## LaY2LuO6 (P3m1), +4.5% uniaxial strain along [0001]
PBE results
a-axis lattice constant: 3.678 Å
c lattice constant: 12.39 Å
density: 6.723 g/cm³
avg. NN distance r_NN: 2.300 Å
smallest first-neighbour distance of lanthanum: 2.282 Å
longest La–X distance (X = first-shell neighbor): 2.682 Å

## SrBiFeMnO6 (R3), -1.5% uniaxial strain along [0001]
PET-OMat-S (machine-learned potential) results
average volume per atom: 12.0 Å³/atom

## ZrHfGe2S8 (Immm)
PBE results
average volume per atom: 21.6 Å³/atom

## Mo2SbS2 (P21/m), -2% biaxial strain in the (001) plane
CHGNet 0.3.0 (machine-learned potential) results
average volume per atom: 19.1 Å³/atom
measured: unstrained Mo2SbS2 (P21/m): volume = 18.68 Å³/atom (diffraction)

## HfNb2CN2 (I4mm)
MACE-MPA-0 (machine-learned potential) results
Voigt–Reuss–Hill shear modulus: 132.8 GPa
Hill-averaged Young's modulus: 346.6 GPa
stiffness matrix element C11: 498.3 GPa
stiffness matrix element C12: 268.3 GPa
stiffness matrix element C13: 157.4 GPa
stiffness matrix element C33: 519.7 GPa

## FeTa2O6 (P4_2/mnm), spins ferromagnetic
PBEsol results
net magnetization: 0.44 μ_B/atom

## cubic WO3, +3% biaxial strain in the (001) plane
PET-OMat-S (machine-learned potential) results
strain energy per atom: 45.73 meV atom⁻¹
average in-plane stress (tensile positive): 15.62 GPa

## Ga7AlP8 (P-4m2)
PBEsol results
E_form: -0.43 eV per atom

## CdZn5SeTe5 (P3m1)
PW91 results
calculated minimum vertical band gap: 0.483 eV

## tetragonal perovskite PbTiO3, +1.6% uniaxial strain along [001]
GW (G0W0 from PBE) results
remark: doubtful: the step to a band edge, which was taken from another method's bands, may not hold here
calculated electronic band gap: 3.83 eV

## AgAl (P-6m2)
PBE results
average DOS within approximately ±0.2 eV of the Fermi level: 0.247 states/eV per atom
⟨v_F⟩: 10.22 10⁵ m/s

## BaSrTi2O6 (Fm-3m), +1.5% biaxial strain in the (001) plane
WC results
calculated minimum vertical band gap: 1.681 eV
measured: BaSrTi2O6 (alloy, Pm-3m): smallest direct gap = 3.96 eV (film, optical transmittance)

## Gd2Cd6Si3 (P-62m)
PBE+U results
net magnetization: 0.00 μ_B/atom

## MgCd3Zn4O8 (P3m1), +2.25% biaxial strain in the (0001) plane
PBE results
remark: doubtful: the gap is so narrow that the bands may be crossed or inverted
calculated minimum vertical band gap: 0.081 eV

## WC-type WN
PBE results
average volume per atom: 10.3 Å³/atom
measured: volume = 10.23 Å³/atom (diffraction)

## TaVN2 (P3m1)
r²SCAN results
average volume per atom: 11.4 Å³/atom